Relaxed structures from a DFT study of Se on O's site in TeO2 (P41212)

They can include metastable forms and reference structures, such as a clean host or a free molecule. Learned potentials proposed many of the starting structures, and made any amorphous part.

A periodic cell (O31SeTe16, charge +1, net moment 1 μB), relaxed in HSE06 with forces of up to 0.13 eV/Å left:
48
Lattice="-9.6885 0 0 0 -9.6885 0 -4.8443 -4.8443 7.7035" pbc="T T T"
O -3.095 -5.954 0.484
O -8.01 -1.185 0.495
O -3.051 -1.119 0.528
O -7.879 -6 0.574
O -4.138 -3.526 1.33
O -4.187 -8.39 1.372
O -9.024 -3.557 1.407
Se -9.33 -8.247 1.713
Te -2.645 -7.07 1.918
Te -7.446 -2.286 1.916
Te -2.592 -2.295 1.918
Te -7.06 -6.844 2.044
O -6.143 -10.387 2.437
O -5.982 -5.221 2.358
O -10.989 -10.461 2.507
O -10.89 -5.576 2.463
O -3.734 -11.483 3.325
O -3.756 -6.49 3.306
O -8.553 -11.469 3.356
O -8.217 -6.373 3.453
Te -5.006 -9.891 3.836
Te -9.872 -9.954 3.908
Te -9.838 -4.958 3.879
Te -4.912 -4.833 3.896
O -6.579 -8.524 4.325
O -6.584 -3.635 4.308
O -11.38 -8.585 4.373
O -11.473 -3.749 4.395
O -10.301 -6.167 5.23
O -5.553 -6.026 5.181
O -10.417 -11.051 5.326
O -5.537 -10.955 5.28
Te -7.14 -7.456 5.738
Te -11.997 -12.342 5.819
Te -7.134 -12.28 5.759
Te -11.911 -7.435 5.755
O -8.442 -9 6.209
O -13.329 -4.306 6.208
O -8.478 -4.146 6.247
O -13.206 -8.994 6.302
O -6.025 -12.958 7.106
O -5.979 -8.016 7.122
O -10.931 -12.916 7.23
O -10.819 -7.932 7.188
Te -4.825 -4.977 7.491
Te -9.522 -14.411 7.699
Te -14.354 -9.512 7.682
Te -9.531 -9.507 7.665

A periodic cell (O31SeTe16, charge +4), relaxed in DD-RSH-CAM with forces of up to 0.11 eV/Å left:
48
Lattice="-9.6885 0 0 0 -9.6885 0 -4.8443 -4.8443 7.7035" pbc="T T T"
O -8.248 -6.417 0.282
O -3.152 -6.128 0.43
O -3.083 -1.41 0.365
O -7.935 -1.04 0.548
O -4.043 -8.66 1.338
Se -9.239 -7.356 1.287
O -8.897 -3.606 1.259
O -4.145 -3.695 1.381
Te -2.785 -7.137 1.939
Te -2.591 -2.404 1.867
Te -7.495 -2.241 1.912
O -11.226 -10.484 2.535
O -6.227 -10.34 2.638
Te -6.327 -7.392 2.61
O -8.293 -7.388 2.748
O -1.918 -5.49 2.81
O -4.275 -6.729 3.05
O -6.478 -5.565 3.054
O -3.846 -11.703 3.24
O -8.722 -11.524 3.239
Te -4.805 -10.141 3.807
Te -9.948 -9.959 3.777
Te -10.168 -4.952 3.833
Te -5.054 -4.738 4.022
O -11.387 -8.504 4.323
O -6.36 -8.068 4.383
O -6.463 -3.459 4.353
O -11.255 -3.557 4.481
O -10.316 -6.116 5.247
O -10.329 -10.882 5.327
O -5.485 -10.877 5.35
O -5.423 -5.686 5.59
Te -7.111 -12.206 5.847
Te -11.888 -7.472 5.756
Te -11.871 -12.195 5.937
Te -7.213 -7.251 5.959
O -8.333 -4.131 6.224
O -13.139 -9.026 6.258
O -8.218 -8.881 6.321
O -13.152 -4.102 6.267
O -5.947 -12.868 7.118
O -10.721 -7.979 7.105
O -5.859 -7.797 7.087
O -10.709 -12.804 7.229
Te -9.505 -14.395 7.55
Te -14.416 -9.394 7.527
Te -14.358 -4.822 7.476
Te -9.482 -9.499 7.597

A periodic cell (O31SeTe16, charge +3, net moment 1 μB), relaxed in DD-RSH-CAM with forces of up to 0.22 eV/Å left:
48
Lattice="-9.6885 0 0 0 -9.6885 0 -4.8443 -4.8443 7.7035" pbc="T T T"
Te -9.453 -4.673 0.08
Te -4.662 -4.69 0.072
O -7.967 -6.07 0.646
O -3.059 -5.966 0.556
O -3.001 -1.047 0.558
O -8.041 -1.09 0.888
Se -8.548 -9.213 1.367
O -4.188 -8.318 1.367
O -4.053 -3.548 1.376
O -8.966 -3.555 1.471
Te -2.525 -2.183 1.948
Te -2.631 -7.058 1.972
Te -7.102 -6.783 2.11
Te -7.359 -2.406 2.25
O -6.074 -5.194 2.432
O -10.952 -10.368 2.547
O -10.968 -5.612 2.525
O -6.146 -10.5 2.603
O -3.682 -11.421 3.337
O -3.821 -6.421 3.302
O -8.424 -6.555 3.358
O -8.54 -11.501 3.538
Te -4.77 -4.753 3.765
Te -4.985 -9.899 3.913
Te -9.883 -5.021 3.904
Te -9.952 -9.886 4.014
O -6.593 -3.406 4.213
O -6.54 -8.531 4.368
O -11.418 -3.724 4.369
O -11.429 -8.582 4.46
O -5.695 -5.725 5.107
O -10.358 -6.182 5.261
O -10.51 -11.032 5.372
O -5.537 -10.915 5.355
Te -7.186 -12.151 5.696
Te -11.962 -12.343 5.783
Te -7.244 -7.664 5.819
Te -11.882 -7.474 5.881
O -13.393 -4.449 5.951
O -8.388 -9.141 6.301
O -8.43 -4.057 6.266
O -13.136 -9.008 6.432
O -5.999 -12.995 6.937
Te -5.18 -5.008 6.907
O -5.945 -8.013 7.092
O -10.975 -13.011 7.182
O -10.693 -7.983 7.2
Te -9.46 -14.342 7.7

A periodic cell (O31SeTe16, charge +2), relaxed in DD-RSH-CAM with forces of up to 0.12 eV/Å left:
48
Lattice="-9.6885 0 0 0 -9.6885 0 -4.8443 -4.8443 7.7035" pbc="T T T"
Te -4.608 -9.527 0.001
Te -9.425 -4.667 0.045
Te -4.676 -4.703 0.041
O -7.839 -5.964 0.532
O -3.087 -6.015 0.528
O -3.042 -1.124 0.573
O -7.993 -0.996 0.869
O -4.153 -8.395 1.396
O -4.093 -3.593 1.375
O -8.965 -3.52 1.42
Se -8.616 -9.101 1.458
Te -2.657 -7.06 1.984
Te -7.076 -6.8 2.005
Te -2.574 -2.24 1.986
Te -7.407 -2.315 2.166
O -11.019 -5.566 2.522
O -6.158 -5.137 2.459
O -6.182 -10.447 2.633
O -11.113 -10.434 2.651
O -8.491 -6.602 3.173
O -3.793 -11.501 3.334
O -3.882 -6.433 3.261
O -8.596 -11.491 3.488
Te -4.871 -4.75 3.779
Te -4.982 -9.904 3.927
Te -9.859 -5.039 3.859
Te -9.95 -9.908 3.968
O -6.575 -3.412 4.26
O -11.444 -8.532 4.42
O -6.513 -8.512 4.389
O -11.352 -3.724 4.396
O -10.304 -6.191 5.233
O -5.668 -5.736 5.169
O -10.511 -11.012 5.388
O -5.543 -10.896 5.388
Te -7.161 -12.175 5.741
Te -11.922 -12.348 5.804
Te -7.216 -7.635 5.832
Te -11.873 -7.444 5.844
O -13.341 -4.43 6.03
O -8.371 -9.117 6.313
O -8.375 -4.098 6.302
O -13.178 -8.95 6.365
O -5.967 -12.959 6.996
Te -5.098 -4.967 7.03
O -5.953 -8.022 7.121
O -10.885 -12.967 7.192
O -10.711 -7.997 7.173

A periodic cell (O31SeTe16), relaxed in DD-RSH-CAM with forces of up to 0.14 eV/Å left:
48
Lattice="-9.6885 0 0 0 -9.6885 0 -4.8443 -4.8443 7.7035" pbc="T T T"
Te -4.671 -9.539 0.008
O -3.104 -5.938 0.536
O -7.729 -5.782 0.523
O -7.99 -1.188 0.501
O -3.068 -1.081 0.581
O -4.131 -3.495 1.325
O -4.186 -8.365 1.352
O -9.016 -3.534 1.362
Se -9.316 -8.234 1.707
Te -2.631 -7.055 1.929
Te -7.457 -2.281 1.902
Te -2.608 -2.255 1.943
Te -7.131 -6.796 1.964
O -5.962 -5.248 2.391
O -6.175 -10.404 2.458
O -10.922 -5.575 2.486
O -11.029 -10.497 2.615
O -8.571 -11.496 3.302
O -3.778 -11.468 3.302
O -3.734 -6.483 3.3
O -8.261 -6.286 3.362
Te -5.051 -9.902 3.835
Te -9.864 -9.979 3.948
Te -9.846 -4.974 3.863
Te -4.931 -4.882 3.908
O -6.585 -3.684 4.326
O -11.378 -8.585 4.389
O -6.584 -8.56 4.351
O -11.479 -3.781 4.412
O -5.567 -6.095 5.139
O -5.573 -10.983 5.241
O -10.29 -6.188 5.186
O -10.474 -11.121 5.324
Te -7.13 -12.316 5.739
Te -11.881 -7.438 5.741
Te -11.978 -12.36 5.802
Te -7.086 -7.483 5.758
O -13.33 -4.337 6.213
O -8.383 -8.983 6.296
O -13.213 -8.948 6.271
O -8.492 -4.134 6.272
O -6.042 -12.983 7.053
O -10.794 -7.958 7.143
O -5.942 -8.047 7.102
O -10.95 -12.951 7.219
Te -4.775 -4.932 7.542
Te -14.271 -9.521 7.672
Te -9.5 -9.482 7.688

A periodic cell (O31SeTe16, charge -1, net moment 1 μB), relaxed in DD-RSH-CAM with forces of up to 0.12 eV/Å left:
48
Lattice="-9.6885 0 0 0 -9.6885 0 -4.8443 -4.8443 7.7035" pbc="T T T"
Te -4.675 -9.538 0.009
O -7.564 -5.887 0.317
O -8.034 -1.241 0.462
O -2.96 -5.842 0.579
O -3.042 -1.013 0.644
O -4.181 -8.277 1.256
O -8.943 -3.644 1.298
O -4.119 -3.429 1.289
Se -9.193 -8.225 1.665
Te -6.969 -6.873 1.766
Te -2.547 -7.039 1.928
Te -7.505 -2.321 1.883
Te -2.592 -2.211 1.984
O -5.927 -5.211 2.318
O -6.237 -10.391 2.452
O -10.826 -5.758 2.623
O -11.077 -10.409 2.657
O -8.649 -11.524 3.253
O -3.815 -11.435 3.301
O -3.702 -6.463 3.267
Te -5.121 -9.873 3.82
Te -4.903 -4.893 3.846
Te -9.854 -9.924 3.947
O -8.511 -6.667 4.044
Te -9.716 -5.212 4.028
O -6.641 -8.569 4.345
O -6.609 -3.696 4.298
O -11.473 -3.617 4.271
O -11.289 -8.448 4.39
O -5.598 -6.119 5.028
O -5.642 -10.972 5.218
O -10.485 -11.003 5.352
O -10.594 -5.973 5.484
Te -11.971 -12.319 5.716
Te -7.161 -12.349 5.716
Te -7.147 -7.431 5.701
Te -11.966 -7.453 5.79
O -13.351 -4.367 6.143
O -13.235 -9.079 6.163
O -8.454 -8.93 6.255
O -8.441 -4.234 6.254
O -6.033 -12.959 7.024
O -5.895 -8.17 7.028
O -10.898 -13.017 7.058
O -10.889 -8.041 7.186
Te -4.78 -4.915 7.494
Te -14.327 -9.556 7.577
Te -9.487 -9.466 7.699

A periodic cell (O31SeTe16, charge -2), relaxed in DD-RSH-CAM with forces of up to 0.22 eV/Å left:
48
Lattice="-9.6885 0 0 0 -9.6885 0 -4.8443 -4.8443 7.7035" pbc="T T T"
Te -4.636 -4.668 0.048
O -7.563 -5.817 0.231
O -7.994 -1.22 0.462
O -2.964 -5.846 0.66
O -3.05 -0.95 0.667
O -4.072 -3.381 1.217
O -4.228 -8.233 1.255
O -8.901 -3.636 1.274
Se -9.29 -8.195 1.581
Te -7.246 -6.607 1.931
Te -7.489 -2.311 1.887
Te -2.578 -7.084 1.979
Te -2.575 -2.167 1.976
O -5.779 -5.117 2.21
O -6.231 -10.384 2.464
O -11.085 -10.366 2.67
O -10.807 -5.869 2.673
O -8.654 -11.48 3.224
O -3.797 -11.435 3.298
O -3.683 -6.456 3.34
Te -5.134 -9.851 3.84
Te -4.877 -4.866 3.819
Te -9.842 -9.846 3.923
Te -9.62 -5.429 4.047
O -6.651 -3.644 4.198
O -11.345 -3.541 4.221
O -6.63 -8.611 4.4
O -11.31 -8.416 4.365
O -8.718 -7.047 4.399
O -5.69 -6.036 4.954
O -5.635 -10.998 5.206
O -10.465 -10.915 5.348
O -10.73 -5.91 5.488
Te -7.167 -12.359 5.664
Te -11.901 -12.281 5.659
Te -11.976 -7.456 5.801
Te -7.181 -7.548 5.813
O -13.25 -9.12 6.105
O -13.313 -4.403 6.109
O -8.449 -4.24 6.237
O -8.394 -9.037 6.295
O -6.019 -13.024 6.923
O -10.849 -12.957 7.024
O -5.858 -8.247 7.059
O -10.863 -8.074 7.15
Te -4.752 -4.945 7.449
Te -14.235 -9.634 7.594
Te -9.554 -14.326 7.696

A periodic cell (O31SeTe16, charge +1, net moment 1 μB), relaxed in DD-RSH-CAM with forces of up to 0.18 eV/Å left:
48
Lattice="-9.6885 0 0 0 -9.6885 0 -4.8443 -4.8443 7.7035" pbc="T T T"
Te -4.65 -9.545 0.004
O -3.104 -5.916 0.518
O -8.017 -1.163 0.532
O -7.839 -5.889 0.575
O -3.073 -1.098 0.572
O -4.174 -8.359 1.348
O -4.159 -3.508 1.306
O -9.022 -3.523 1.375
Se -9.361 -8.243 1.72
Te -2.668 -7.041 1.918
Te -7.469 -2.274 1.921
Te -2.64 -2.292 1.926
Te -7.091 -6.788 2.018
O -5.997 -5.221 2.386
O -6.19 -10.403 2.469
O -10.903 -5.593 2.485
O -11.044 -10.519 2.562
O -8.584 -11.475 3.332
O -3.791 -11.489 3.297
O -3.772 -6.463 3.279
O -8.246 -6.331 3.408
Te -5.043 -9.915 3.834
Te -9.904 -10.001 3.901
Te -9.856 -4.973 3.873
Te -4.933 -4.857 3.898
O -6.567 -8.543 4.342
O -6.573 -3.659 4.341
O -11.343 -8.608 4.387
O -11.469 -3.785 4.418
O -10.295 -6.187 5.199
O -5.559 -6.046 5.157
O -10.438 -11.081 5.306
O -5.559 -10.974 5.259
Te -11.872 -7.453 5.739
Te -7.114 -7.484 5.738
Te -11.978 -12.378 5.818
Te -7.102 -12.309 5.773
O -8.409 -8.988 6.242
O -13.299 -4.317 6.239
O -13.186 -8.957 6.308
O -8.437 -4.146 6.289
O -5.976 -12.97 7.086
O -5.946 -8.026 7.086
O -10.786 -7.943 7.146
O -10.898 -12.927 7.196
Te -4.788 -4.971 7.5
Te -14.311 -9.488 7.675
Te -9.513 -9.488 7.657

A periodic cell (O31SeTe16, charge +3, atomic moments summing to 0.8 μB), relaxed in r2SCAN with forces of up to 0.18 eV/Å left:
48
Lattice="-9.6885 0 0 0 -9.6885 0 -4.8443 -4.8443 7.7035" pbc="T T T"
Te -9.486 -4.708 0.09
Te -4.701 -4.733 0.07
O -3.04 -6.005 0.521
O -2.989 -1.085 0.515
O -7.948 -6.105 0.626
O -8.029 -1.083 0.85
Se -8.563 -9.182 1.367
O -4.207 -8.354 1.407
O -4.064 -3.584 1.406
O -8.99 -3.563 1.504
Te -2.48 -2.216 1.945
Te -2.585 -7.105 1.97
Te -7.065 -6.838 2.12
Te -7.315 -2.421 2.253
O -6.048 -5.194 2.404
O -10.945 -10.326 2.505
O -10.951 -5.58 2.494
O -6.102 -10.468 2.57
O -3.784 -6.475 3.346
O -3.651 -11.448 3.368
O -8.432 -6.605 3.372
O -8.53 -11.496 3.566
Te -4.717 -4.746 3.768
Te -4.94 -9.859 3.922
Te -9.846 -4.99 3.905
Te -9.92 -9.843 4.003
O -6.585 -3.392 4.191
O -6.568 -8.518 4.337
O -11.434 -3.691 4.34
O -11.469 -8.545 4.425
O -5.726 -5.742 5.104
O -10.338 -6.157 5.298
O -10.487 -10.997 5.402
O -5.505 -10.894 5.388
Te -7.215 -12.113 5.699
Te -12.001 -12.301 5.788
Te -7.286 -7.626 5.811
Te -11.924 -7.439 5.889
O -13.394 -4.455 5.93
O -8.454 -4.079 6.231
O -8.41 -9.173 6.266
O -13.161 -9.036 6.406
Te -5.212 -5.022 6.933
O -6.009 -12.967 6.969
O -5.984 -7.994 7.126
O -10.993 -12.979 7.215
O -10.721 -7.96 7.239
Te -9.499 -14.377 7.697

A periodic cell (O31SeTe16, charge +1, atomic moments summing to 0.8 μB), relaxed in r2SCAN with forces of up to 0.15 eV/Å left:
48
Lattice="-9.6885 0 0 0 -9.6885 0 -4.8443 -4.8443 7.7035" pbc="T T T"
O -3.086 -5.951 0.485
O -7.988 -1.185 0.49
O -3.043 -1.125 0.533
O -7.806 -5.919 0.55
O -4.166 -3.525 1.331
O -4.198 -8.397 1.377
O -9.038 -3.546 1.408
Se -9.337 -8.231 1.702
Te -2.636 -7.085 1.921
Te -7.425 -2.303 1.914
Te -2.59 -2.324 1.925
Te -7.047 -6.85 2.023
O -6.159 -10.373 2.437
O -5.979 -5.213 2.366
O -11.013 -10.479 2.528
O -10.89 -5.567 2.457
O -3.757 -11.507 3.327
O -3.754 -6.504 3.319
O -8.558 -11.49 3.357
O -8.221 -6.345 3.437
Te -5.001 -9.873 3.835
Te -9.865 -9.958 3.908
Te -9.82 -4.941 3.871
Te -4.899 -4.827 3.903
O -6.595 -8.527 4.318
O -6.594 -3.632 4.313
O -11.375 -8.574 4.355
O -11.496 -3.753 4.389
O -10.276 -6.165 5.232
O -5.545 -6.035 5.193
O -10.415 -11.054 5.342
O -5.529 -10.945 5.291
Te -11.918 -7.414 5.744
Te -7.16 -7.45 5.742
Te -12.015 -12.334 5.822
Te -7.142 -12.263 5.769
O -8.448 -9.016 6.208
O -13.318 -4.331 6.208
O -13.217 -8.988 6.281
O -8.46 -4.165 6.253
O -6.01 -12.938 7.114
O -5.988 -8.016 7.126
O -10.931 -12.908 7.231
O -10.821 -7.923 7.183
Te -4.83 -5.004 7.494
Te -9.53 -14.433 7.7
Te -14.347 -9.534 7.684
Te -9.556 -9.527 7.666
